Computed values

When silver tetrafluoroaurate (space group No. 47) (1:1 superlattice) is calculated with r2SCAN+D3(BJ), the density is 7.181 g/cm³, the mean distance to the nearest neighbour is 2.115 Å, the lattice constant a is 3.426 Å, the mean distance from Au to its 4 nearest neighbours is 2.110 Å and the mean distance from Ag to its 4 nearest neighbours is 2.121 Å.
We ran r²SCAN on Ag3 Au3 Sn2 (space group No. 25) (1:1 superlattice) and found that its density is 12.49 g/cm³, its mean distance to the nearest neighbour is 2.872 Å, its lattice constant a is 3.234 Å, its lattice constant b is 9.359 Å, its lattice constant c is 5.059 Å and its mean distance from Ag to its 12 nearest neighbours is 3.008 Å.
We ran HSE on Sr3CaCuAgSb2 (space group Pmm2) (1 + 1 superlattice) and found that its density is 4.974 g/cm³, its mean distance to the nearest neighbour is 3.359 Å, its lattice constant a is 5.522 Å, its lattice constant b is 5.542 Å, its lattice constant c is 7.831 Å and its mean distance from Cu to its 14 nearest neighbours is 3.608 Å.
We ran r²SCAN on Hf2AgN (space group P63/mmc) and found that its density is 12.38 g/cm³, its mean distance to the nearest neighbour is 2.424 Å, its lattice constant a is 3.214 Å, its lattice constant c is 14.36 Å and its mean distance from Ag to its 12 nearest neighbours is 3.102 Å.
We ran r²SCAN on Ga1 Ge1 Sc2 Ti2 (space group No. 99) (1:1 superlattice) and found that its density is 4.801 g/cm³, its mean distance to the nearest neighbour is 2.782 Å, its lattice constant a is 3.917 Å, its lattice constant c is 7.393 Å, its mean distance from Ge to its 9 nearest neighbours is 2.807 Å and its mean distance from Ga to its 9 nearest neighbours is 2.811 Å.
When Bi1 Lu2 O2 (space group No. 139) is calculated with r²SCAN, the density is 10.26 g/cm³, the mean distance to the nearest neighbour is 2.448 Å, the lattice constant a is 3.801 Å, the lattice constant c is 13.24 Å and the mean distance from Lu to its 4 nearest neighbours is 2.186 Å. In the lab, it shows a = 3.808 Å (powder).
We ran r²SCAN on Hf4 Rh3 Ru1 (space group No. 38) and found that its density is 13.38 g/cm³, its mean distance to the nearest neighbour is 2.697 Å, its lattice constant a is 4.433 Å, its lattice constant b is 3.219 Å and its mean distance from Hf to its 5 nearest neighbours is 2.738 Å.
We ran r²SCAN on Cu4 La2 Ni1 Pt1 (space group No. 6) (1:1 superlattice) and found that its density is 8.690 g/cm³, its mean distance to the nearest neighbour is 2.556 Å, its lattice constant a is 5.442 Å, its lattice constant b is 4.215 Å, its lattice constant c is 6.898 Å and its β of the conventional cell is 108.4 °.
We ran rev-vdW-DF2 on Bi1 Br2 O2 Sm1 (space group No. 99) (1:1 superlattice) and found that its density is 7.438 g/cm³, its mean distance to the nearest neighbour is 2.612 Å, its lattice constant a is 3.950 Å, its lattice constant c is 7.888 Å, its mean distance from Sm to its 4 nearest neighbours is 2.337 Å and its mean distance from Bi to its 4 nearest neighbours is 2.316 Å.
We ran r²SCAN on ordered LaZr$_{0.5}$Ti$_{0.5}$Si$_{0.5}$Ge$_{0.5}$ (space group No. 16) (2:2 superlattice) and found that its density is 5.918 g/cm³, its mean distance to the nearest neighbour is 2.905 Å, its lattice constant a is 6.023 Å, its lattice constant b is 8.037 Å, its lattice constant c is 12.00 Å and its mean distance from Si to its 4 nearest neighbours is 2.764 Å.
We ran r²SCAN on Ag3 Au3 In2 Sb2 (space group No. 25) (1:1 superlattice) and found that its density is 10.82 g/cm³, its mean distance to the nearest neighbour is 2.858 Å, its lattice constant a is 3.711 Å, its lattice constant b is 5.792 Å, its lattice constant c is 9.910 Å and its mean distance from Au to its 9 nearest neighbours is 2.927 Å.
We ran r²SCAN on CrB-type vanadium monoboride and found that its density is 5.703 g/cm³, its mean distance to the nearest neighbour is 2.007 Å, its lattice constant a is 3.033 Å, its lattice constant b is 8.011 Å, its lattice constant c is 2.959 Å and its mean distance from V to its 7 nearest neighbours is 2.251 Å. In experiments on it, the density is 5.6 g/cm³ (specific gravity) and a = 3.06, b = 8.048, c = 2.972 Å (on the paper's own axes).
We ran GGA-PBEsol on Co2 Mg1 Ni2 Zr1 (space group No. 44) (1:1 superlattice) and found that its density is 7.554 g/cm³, its mean distance to the nearest neighbour is 2.501 Å, its lattice constant a is 4.716 Å, its lattice constant b is 4.785 Å, its lattice constant c is 6.833 Å and its mean distance from Co to its 6 nearest neighbours is 2.383 Å.
When Rb1 S1 Sc1 Se1 (space group No. 7) (2:2 superlattice) is calculated with HSE, the density is 3.853 g/cm³, the mean distance to the nearest neighbour is 2.807 Å, the lattice constant a is 8.125 Å, the lattice constant b is 7.858 Å, the lattice constant c is 6.787 Å and the β of the conventional cell is 106.1 °.
We ran r²SCAN on ordered Cu$_5$Al$_{0.5}$In$_{0.5}$ (space group No. 189) (1:1 superlattice) and found that its density is 8.620 g/cm³, its mean distance to the nearest neighbour is 2.557 Å, its lattice constant a is 4.509 Å, its lattice constant c is 8.503 Å, its mean distance from Al to its 12 nearest neighbours is 2.590 Å and its mean distance from In to its 12 nearest neighbours is 2.643 Å.
We ran r²SCAN on Bi1 Ru3 Sb1 Ti2 (space group No. 160) (2:2 superlattice) and found that its density is 9.989 g/cm³, its mean distance to the nearest neighbour is 2.661 Å, its lattice constant a is 4.420 Å, its lattice constant c is 43.02 Å, its mean distance from Sb to its 11 nearest neighbours is 2.874 Å and its mean distance from Bi to its 11 nearest neighbours is 2.911 Å.